First-principles data

formula & space group & system & experiment & functional & volume per atom [Å³ per atom] \\
\hline
ZnCo$_{7}$B$_{16}$O$_{32}$ & No. 5 & - & - & r2SCAN+U & 7.9 \\
full-Heusler ScPd$_{2}$Pb & - & - & - & r²SCAN & 18.3 \\
Ca$_{16}$Al$_{24}$Cr$_{3}$MoO$_{64}$ & No. 82 & - & - & r²SCAN & 14.9 \\
Sc$_{3}$Zr$_{2}$In$_{3}$ & No. 71 & - & - & r²SCAN & 22.6 \\
Ba7Cu24ZnO32 & Fmm2 & - & - & PBEsol & 14.4 \\
PbTiTeO$_{6}$ & No. 149 & - & - & r²SCAN & 14.1 \\
SrCaTiNbO$_{6}$ & No. 216 & - & - & r2SCAN+rVV10 & 12.2 \\
Ag$_{8}$Al$_{7}$RhO$_{16}$ & No. 164 & - & - & r2SCANh & 11.1 \\
Na$_{2}$Mg(SO$_{3}$)$_{2}$·2H$_{2}$O & No. 2 & - & - & r2SCAN+rVV10 & 11.0 \\
Sr2Pt7Ga12 & P-6 & - & - & BEEF-vdW & 18.5 \\
HfTaAlC & No. 187 & - & - & LDA & 14.7 \\
Co3Pd5 & P4/mmm & - & - & r2SCAN+rVV10 & 13.4 \\
Dy$_{2}$InTe & No. 123 & without spin polarization & - & r²SCAN & 29.5 \\
Hf$_{5}$Al$_{2}$C$_{3}$ & No. 166 & - & - & r²SCAN & 15.8 \\
RbCdBr$_{3}$ (rubidium cadmium bromide) & No. 62 & - & - & r2SCAN+rVV10 & 30.7 \\
Pd18Si9F & P3 & no spin & - & r²SCAN & 14.1 \\
Er2Cu3In5 & Cmc21 & - & - & r²SCAN & 20.3 \\
HfMoO$_{4}$ & No. 65 & - & - & r²SCAN & 12.0 \\
CdCN2 & R-3m & - & volume = 13.10 Å³/atom (diffraction) & PBEsol & 13.0 \\
Ca5ZnO6 & C2/m & - & - & r²SCAN & 13.1 \\
Sr$_{23}$Hf$_{4}$RuO$_{32}$ & No. 65 & - & - & r²SCAN & 17.0 \\
LaCu2Ge2 & I4/mmm & - & - & r²SCAN & 18.1 \\
BaCuSb & P63/mmc & - & - & r²SCAN & 29.2 \\
Li$_{2}$CuIn$_{2}$ & No. 166 & - & - & r²SCAN & 17.0 \\